Q: What does HSE06@PBE give for BeCdNCl (P3m1) (under 5 GPa pressure)?
A: The calculated band gap is 1.6 eV.

Q: What does HSE06@PBE give for ordered Ge$_{0.5}$Si$_{0.5}$O$_2$ (P2) (lattice parameters set to SnSiO$_4$ values)?
A: The calculated smallest direct gap is 5.481 eV.

Task: estimate the DFT (r2SCAN) result for Ag$_2$InSn (Cmmm) ((010) biaxial strain, ε = +1%).
Answer: calculated band gap 0.0 eV

Q: What does PET-OMat-S (machine-learned potential) give for TiWO$_5$ (Pmc2$_1$) ([001]–[010] shear strain: +2.25%)?
A: The energy relative to the unstrained cell is 0.515 meV/atom and the shear stress is 0.478 GPa.

Q: What does DFT-PBE give for Cd$_3$MnAs$_2$I$_2$ (P3m1) (+1% axial strain in the [1$\bar{1}$00] direction) (remark: doubtful)?
A: The density of states within about 0.2 eV of the Fermi level is 0.072 states/eV per atom and the spin polarisation near the Fermi level is -36.23 %.

Task: estimate the DFT (r2SCAN) result for In$_2$BP$_2$As (Imm2).
Answer: hole mass (harmonic mean over directions) 0.146 m_e

Q: What does SCAN give for LaTeCl (P4/nmm) (-3.6% axial strain in the [110] direction)?
A: The volume is 28 Å³ per atom.

Q: What does LAK give for WSnSe$_4$ (P$\bar{6}$m2) ((0001) biaxial strain, ε = +1.2%)?
A: The density of states within about 0.2 eV of the Fermi level is 0.169 states/eV per atom.

Q: What does DFT-PBE give for FePdB$_2$ (Amm2)?
A: The density of states within about 0.2 eV of the Fermi level is 0.391 states/eV per atom, the mean Fermi velocity is 3.629 10⁵ m/s, the spin polarisation near the Fermi level is -15.65 % and the largest spin moment on one atom is 1.531 μB.

Q: What does PBE+U give for ordered Rb$_{1.5}$K$_{1.5}$CuO (P$\bar{4}$m2) (remark: doubtful: the gap is so narrow that the bands may be inverted)?
A: The hole mass (harmonic mean over directions) is 1.212 m_e.

Q: What does AM05 give for 3C-aluminum nitride?
A: The volume is 10 Å³ per atom.
Experiment gives AlN (P63mc) a volume of 10.43 Å³/atom (diffraction).

Q: What does DFT (r2SCAN) give for KTiO3 (P4mm)?
A: The density of states within about 0.2 eV of the Fermi level is 0.504 states/eV per atom.

Q: What does PET-OMat-S (machine-learned potential) give for Ba$_3$AsPO$_8$ (R3m) (+4.5% strain along [0001], no Poisson relaxation)?
A: The energy relative to the unstrained cell is 10.36 meV/atom and the uniaxial stress, positive in tension is 4.075 GPa.

Q: What does SevenNet-0 (machine-learned potential) give for PdZnPb2O6 (R3)?
A: The elastic constant C44 is 37.45 GPa, the Poisson's ratio (Hill average) is 0.341, the longitudinal speed of sound in a polycrystal is 4.212 km/s, the transverse speed of sound in a polycrystal is 2.070 km/s and the elastic Debye temperature is 293.8 K.

Q: What does PBE+D3(BJ) give for SnHgSe2 (Cm) (+0.5% biaxial strain in the (001) plane)?
A: The volume is 26 Å³ per atom.

Q: What does HSE06@PBE give for Mg4GeSiO8 (P3m1)?
A: The calculated smallest direct gap is 5.914 eV.